Computed values

At the OFR2 level, Ba2Pd3O5 [#65] (at 15 GPa) shows an electronic DOS in a window of about ±0.2 eV centered on the Fermi energy of 0.551 states/eV per atom.
At the PBEsol+U level, Nb2MoO8 [#35] (in the V2MoO8 lattice) (remark: doubtful) shows a hole eff. mass (directional harmonic avg.) of 2.078 m_e.
According to DFT-r2SCAN, Ti4CrAlN2 [#187] has an electronic DOS in a window of about ±0.2 eV centered on the Fermi energy of 0.550 states/eV per atom, a spin polarisation in the vicinity of the Fermi level of 16.83 % and a largest on-site spin moment of 3.142 Bohr magnetons.
At the DFT-r2SCAN level, AuLi8 [#139] (in the AuAg8 lattice) shows an avg. NN distance rNN of 2.742 Å and a mean distance between the lithium site and the 12 closest atoms of 2.923 Å.
At the MGGAC level, MgSiAsP [#1] (ordered P1 structure with 58% unlike-atom pairs) shows a me* of 0.35 m_e.
At the DFT-r2SCAN level, AuCu2GaS4 [#121] (-2% biaxial strain parallel to (001)) shows a perpendicular strain ε⊥ along the (001) normal of 3.006 %.
According to RPA@r2SCAN, HRhS2 [#31] has a ΔEf of -0.44 eV atom⁻¹.
At the DFT-r2SCAN level, CdBiSeS [#160] (remark: doubtful) shows a ⟨vF⟩ of 6.061 10⁵ m/s.
At the DFT-PBEsol level, V4Cu [#69] (at 12 GPa) shows an average volume per atom of 11.9 A^3/atom.
At the DFT-PBEsol level, CaLa2Ag6 [#191] shows an electronic DOS in a window of about ±0.2 eV centered on the Fermi energy of 0.801 states/eV per atom, a Hill-averaged shear modulus GH of 16.56 GPa, a polycrystalline Young's modulus (Hill) of 45.20 GPa, a stiffness matrix element C11 of 109.5 GPa, a stiffness matrix element C12 of 79.43 GPa and a stiffness matrix element C13 of 43.90 GPa.
At the DFT-HSE06 level, ordered Mg0.8Zn0.2S [#160] (-1.5% uniaxial strain parallel to [11-20]) shows a strain averaged over the two transverse directions of 0.481 %.
At the DFT-r2SCAN level, UReB3 [#194] shows an electronic DOS in a window of about ±0.2 eV centered on the Fermi energy of 0.659 states/eV per atom.
According to DFT-r2SCAN, CdAs2 [I4122] (+0.8% biaxial strain in the (100) plane) has a calculated lowest direct bandgap of 1.131 eV.
At the DFT-r2SCAN level, AuS2Cl [#20] (+1% uniaxial strain parallel to [100]) shows a me* of 0.58 m_e.
At the AM05 level, triclinic CaGe2O5 shows a calculated lowest direct bandgap of 2.650 eV.
At the EAM (force field) level, CuW8 [#139] shows an average volume per atom of 15.6 A^3/atom.
According to DFT-r2SCAN, Ba2IrCuAl4 [#38] has an average volume per atom of 23.9 A^3/atom.
According to DFT-HSE06, MnCoGe [P63/mmc] (-2.25% uniaxial strain along [11-20]) has an electronic DOS in a window of about ±0.2 eV centered on the Fermi energy of 0.282 states/eV per atom, a spin polarisation in the vicinity of the Fermi level of -17.41 % and a largest on-site spin moment of 3.949 Bohr magnetons. In the lab, MnCoGe (hexagonal Ni2In-type, P63/mmc) shows an ordered moment of 2.4 μB (for Mn, NMR).
At the DFT-PBEsol level, YbHOSe [#11] shows a K0 of 73 GPa.
According to DFT (LDA), alpha-AgGaO2 [#166] has a stiffness matrix element C33 of 479.3 GPa, a stiffness matrix element C44 of 18.34 GPa and a νH of 0.357.
At the DFT-r2SCAN level, MgMn2B2 [#139] (remark: doubtful: it relaxed to a cell whose proportions differ from the given one's by over 8%) shows a net magnetization of 0.84 μB per atom.
At the DFT-r2SCAN level, V3PbC [#63] shows an electronic DOS in a window of about ±0.2 eV centered on the Fermi energy of 0.635 states/eV per atom.
According to PET-OMat-S (machine-learned potential), CrGaAl2 [#139] has a K0 of 109 GPa.
At the rVV10 level, MoPtSe2Te2 [P-3m1] shows a stiffness matrix element C44 of 18.63 GPa and a νH of 0.267.
According to HSE06+D3, Ga6TeSe2S3 [#156] has a calculated lowest direct bandgap of 0.931 eV and a median energy of optical excitations of 6.053 eV.
According to DFT (LDA), chalcopyrite AgInSe2 (+1% biaxial strain parallel to (110)) has an average volume per atom of 27.4 A^3/atom. In the lab, unstrained AgInSe2 (I-42d) shows a volume of 27.00 Å³/atom (diffraction).
At the DFT-PBEsol level, Pb3Ge6C [#160] shows a calculated density of 8.073 g cm⁻³, an avg. NN distance rNN of 2.584 Å, a lattice parameter a of 3.236 Å, a cell parameter along the c axis of 72.78 Å and an average first-shell bond length around the Pb site of 3.065 Å.
At the DFT-r2SCAN level, monoclinic CuO [#15] shows a calculated density of 6.126 g cm⁻³, an avg. NN distance rNN of 1.936 Å, a lattice parameter a of 4.101 Å, a unit-cell parameter b of 4.096 Å, a cell parameter along the c axis of 5.134 Å and a conventional unit cell angle β of 90.01 degrees. Experimentally, CuO (C2/c) has a density of 6450 kg/m³ (tenorite) and a = 4.684, b = 3.423, c = 5.129 Å (monoclinic tenorite, 300 K, X-ray diffraction, on the paper's own axes).
According to LAK, HfFeRhIn [#111] (remark: doubtful: it includes the strain energy of another functional's geometry) has a ΔEf of -0.24 eV atom⁻¹.
According to DFT-HSE06, Ti3Fe4In [#123] has an electronic DOS in a window of about ±0.2 eV centered on the Fermi energy of 0.212 states/eV per atom.
At the DFT-PBEsol level, Ru2Co11NiZn2 [I4/mmm] shows an electronic DOS in a window of about ±0.4 eV centered on the Fermi energy of 1.552 states/eV per atom, a spin polarisation in the vicinity of the Fermi level of -26.34 % and a largest on-site spin moment of 1.467 Bohr magnetons.
According to rVV10, ordered SnTaTe0.25Se0.75 [#107] has an average volume per atom of 24.4 A^3/atom.